Zr2Se (Pnnm): theory against experiment

### Volume
| source | value | notes |
|---|---|---|
| lab | 19.98 Å³/atom | diffraction |
| r2SCAN meta-GGA | 20.27 Å³/atom | calculated |
| r2SCAN+rVV10 | 20.08 Å³/atom | calculated |